Calculated properties

According to r²SCAN, orthorhombic Ag7ZnCr8Hf8S32 (Fmm2, orthorhombic) (remark: the magnetic order is undecided) has a net magnetic moment μ of 0.4 μB per atom.
At the r²SCAN level, triclinic LiSr3Pd (P-1, triclinic) shows a net magnetic moment μ of 0.0 μB per atom.
At the r²SCAN level, trigonal LiInS2 (P3m1, trigonal) shows a net magnetic moment μ of 0.0 μB per atom.
At the r²SCAN level, Y2AgSe (Cmcm) shows a net magnetic moment μ of 0.0 μB per atom.
According to r²SCAN, orthorhombic BaMn2O4 (Pbcm, orthorhombic) has a net magnetic moment μ of 0.0 μB per atom.
At the r²SCAN level, rhombohedral Ce2Fe12Co5 (R-3m, rhombohedral) shows a net magnetic moment μ of 2.0 μB per atom.
At the r2SCAN+rVV10 level, CeAgAs2 (P4/nmm) (remark: the magnetic order is undecided) shows a net magnetic moment μ of 0.2 μB per atom. When CeAgAs2 (orthorhombic ordered variant of HfCuSi2 type, Pbcm) is measured, the saturation moment per atom is 0.3 μB (single crystal, in a saturating field, 2 K, isothermal magnetisation).
At the HSE06 level, orthorhombic Y2W3O12 shows a net magnetic moment μ of 0.0 μB per atom.
At the r²SCAN level, triclinic Lu4(Te4O10)(SO4)4 (P-1, triclinic) shows a net magnetic moment μ of 0.0 μB per atom.
According to r²SCAN, monoclinic TiSi17N24 (Pm, monoclinic) has a net magnetic moment μ of 0.0 μB per atom.
According to r2SCAN+rVV10, RbReO4 (I41/a) has a net magnetic moment μ of 0.0 μB per atom.
According to r²SCAN, monoclinic TiTa2Se4 (C2/m, monoclinic) (remark: the magnetic order is undecided) has a net magnetic moment μ of 0.2 μB per atom.